Simulation summary

At the r2SCAN+rVV10 level, TiTaS2Te2 [#187] (under 1 GPa) shows a lattice constant a of 3.446 Å, a lattice constant c of 13.12 Å, a density of 6.750 g/cm³, a mean distance to the nearest neighbour of 2.621 Å and a mean distance from the Ta site to its 6 nearest neighbours of 2.500 Å.

At the WC level, TaNbN2 [#187] ((10-10) plane strained biaxially by +3.6%) shows a density of states within about 0.2 eV of the Fermi level of 0.177 states/eV per atom and a mean Fermi velocity of 4.183 10⁵ m/s.

According to DFT (PBE), TiSiC2 [#186] has a lowest optical phonon at the zone centre (negative if imaginary) of 81.82 cm⁻¹.

At the MACE-MPA-0 (machine-learned potential) level, GeNiSi [#216] (remark: without LO-TO splitting) shows a top optical phonon of 252 cm⁻¹.

At the DFT (PBE) level, CdZnTe2 [#166] shows an energy of formation of -0.2 eV per atom.

At the DFT (PBEsol) level, B1 tantalum carbide shows a density of 14.60 g/cm³, a mean distance to the nearest neighbour of 2.222 Å, a lattice constant a of 4.445 Å and a mean distance from the Ta site to its 6 nearest neighbours of 2.222 Å. When TaC (Fm-3m) is measured, the density is 14.65 g/cm³ (cubic, single crystal, 298 K) and a = 4.455 Å.

At the DFT (PBEsol) level, Pd2GeSi [#26] ((001) plane strained biaxially by +3%) shows a volume of 16 Å³ per atom.

At the RPBE level, HfTa3C4 [#221] (remark: without LO-TO splitting) shows a top optical phonon of 638 cm⁻¹.

At the CHGNet 0.3.0 (machine-learned potential) level, V2GaN MAX phase ([0001] axis strained by +2%, remaining dimensions unchanged) shows an energy relative to the unstrained cell of 3.033 meV/atom and a uniaxial stress, positive in tension of 3.568 GPa.

At the DFT (PBEsol) level, Co3Ge2Se2 [R-3m] (-2.4% uniaxial strain along [0001]) shows a lattice constant a of 5.179 Å, a lattice constant c of 12.76 Å, a density of 8.069 g/cm³, a mean distance to the nearest neighbour of 2.332 Å, a shortest distance from Co to its first shell of neighbours of 2.227 Å and a longest distance from Co to its first shell of neighbours of 2.227 Å.

At the DFT (PBE) level, B8N7P [#6] (ε_[010] = -1.6%, uniaxial) (remark: doubtful: so small a gap may close between the k-points) shows a calculated band gap of 0.1 eV.

According to HSEsol, a nanosheet of MoW3Se8 has a calculated band gap of 2.1 eV.